First-principles data

DFT-PBE gives GeSi5 (C2/m) a theoretical band gap E_g of 0.56 eV. DFT-PBE predicts that ordered CoGe0.5Si0.5 (P4/mmm) (under 8 GPa) (remark: doubtful) has a mean Fermi velocity ⟨v_F⟩ of 3.897 10⁵ m/s. When unstrained V2Ta (Fd-3m) is measured, the volume is 15.29 Å³/atom (diffraction). DFT-PBEsol gives C15 V2Ta (Fd-3m) (-0.8% uniaxial deformation along [111]) an atomic volume of 14.6 A^3/atom. DFT-PBEsol gives Ti2TaZrSi4 (Cmmm) ((001)-plane biaxial strain: -2.25%, cell clamped out of plane) a N(E) within ~0.2 eV of E_F of 0.543 states/eV per atom, an E(ε) − E(0) of 14.32 meV atom⁻¹ and a mean in-plane stress σ_∥ (positive = tensile) of -6.749 GPa. DFT (LDA) predicts that TiZrCd2O4S2 (I4mm) has an atomic volume of 15.4 A^3/atom. DFT-PBE gives a sheet of As2SeS2 (-1% biaxial strain in its plane) an average nearest-neighbor distance of 2.314 Å, a thickness t measured between outermost atomic centres of 2.974 Å, a minimum first-shell distance around S of 2.277 Å and a longest S–X distance (X = first-shell neighbor) of 2.304 Å. revPBE+U gives Zn2STe (P3m1) an atomic volume of 24.7 A^3/atom. SevenNet-0 (machine-learned potential) gives SnZrPb2O6 (Cm) a formation energy of -1.95 eV per atom. DFT-HSE06 gives BaSrRu2O6 (Imm2) (-2% biaxial strain in the (001) plane) a theoretical band gap E_g of 0.00 eV. DFT-PBEsol gives Sn2InPd (P-3m1) (under biaxial strain of -2.4% in the (10-10) plane) a theoretical band gap E_g of 0.00 eV. DFT-PBEsol predicts that CoFeLa2O6 (P-1) (uniaxially strained by +4.5% along [100], zero transverse strain) has a magnetization M of 0.50 μ_B/atom. In experiments on unstrained SiC (6-layer polytype, P63mc), the volume is 10.36 Å³/atom (diffraction). PET-OMAD-S (machine-learned potential) gives 6H-SiC (P63mc) (+1.6% biaxial strain in the (0001) plane) an atomic volume of 10.6 A^3/atom. DFT-PBEsol predicts that GaIn4PAs4 (R3m) (-2.4% uniaxial deformation along [0001]) has an average strain perpendicular to the loading direction of 0.600 %. DFT-PBE predicts that rock-salt LiCl (under biaxial strain of -1% in the (001) plane) has an average electron effective mass of 0.46 m₀. rigid-ion Morse (force field) predicts that SnMg4SiO8 (F-43m) has an atomic volume of 10.8 A^3/atom. GLLB-SC predicts that gamma-Ge3N4 (Fd-3m) has an average electron effective mass of 0.18 m₀. When Ge (Fd-3m) is measured, the shear modulus is 56.4 GPa (treated as isotropic solid) and the Young's modulus is 130.3 GPa (298 K, quasi-isotropic). DFT-PBEsol predicts that Ge (I4/mmm) (remark: doubtful) has a G_Hill of 36.39 GPa, a Young's modulus (Voigt–Reuss–Hill average) of 91.26 GPa, a single-crystal elastic constant C11 of 103.1 GPa, a single-crystal elastic constant C12 of 42.30 GPa, a single-crystal elastic constant C13 of 34.01 GPa and a single-crystal elastic constant C33 of 130.3 GPa. SCAN predicts that HfSi3C2Ge2 (P3m1) has a N(E) within ~0.2 eV of E_F of 0.260 states/eV per atom. vdW-DF-C09 gives MoSe3 (Imma) a N(E) within ~0.4 eV of E_F of 0.634 states/eV per atom. DFT (LDA) predicts that a sheet of PbS (remark: without LO-TO splitting) has a maximum zone-center phonon frequency (no LO-TO splitting) of 276 cm⁻¹. LAK predicts that AsB3O6 (C2) has an atomic volume of 10.8 A^3/atom. DFT-PBE gives AlGaIn2Se6 (R3) a lowest zone-center optical phonon frequency (negative if imaginary) of 50.93 cm⁻¹. DFT-PBE gives MoTaV2O8 (Cmmm) a N(E) within ~0.4 eV of E_F of 0.477 states/eV per atom, a spin polarisation near the Fermi level of 73.71 % and a max. atomic spin moment m_s of 1.522 μB. DFT-r2SCAN gives VZrN2 (P4/mmm) (remark: doubtful) a magnetization M of 0.51 μ_B/atom. DFT-PBEsol gives a two-dimensional (2D) nanosheet of Sn2Pb2I7Br (under an in-plane biaxial strain of +1%) an E(ε) − E(0) of 0.690 meV atom⁻¹ and a mean in-plane 2D stress (positive = tensile) of 0.187 N/m. DFT-r2SCAN gives VSiC2 (P3m1) (keeping the NbSiC2 lattice) a magnetization M of 0.25 μ_B/atom. In experiments on RuP2 (Pnnm), the volume is 14.42 Å³/atom (diffraction). MACE-MPA-0+D3(BJ) (machine-learned potential) gives marcasite RuP2 an atomic volume of 14.3 A^3/atom. DFT-PBEsol predicts that AlRu3 (Immm) has a cell length a of 2.887 Å, a length of lattice vector b of 4.321 Å, a cell length c of 8.553 Å, a ρ_calc of 10.28 g/cc and an average nearest-neighbor distance of 2.505 Å. DFT-PBE predicts that Ge2SiN4 (P21/m) has an atomic volume of 12.0 A^3/atom. DFT-PBEsol gives a sheet of W3S5Se (+2.25% uniaxial strain along a shortest lattice vector, other dimensions held) an E(ε) − E(0) of 6.195 meV atom⁻¹ and a 2D uniaxial stress σ (positive in tension) of 3.099 N/m. DFT-r2SCAN predicts that MnCr3Te4 (P2/m) has a magnetization M of 1.98 μ_B/atom. DFT-PBEsol gives beta-Sn3N4 an atomic volume of 16.6 A^3/atom.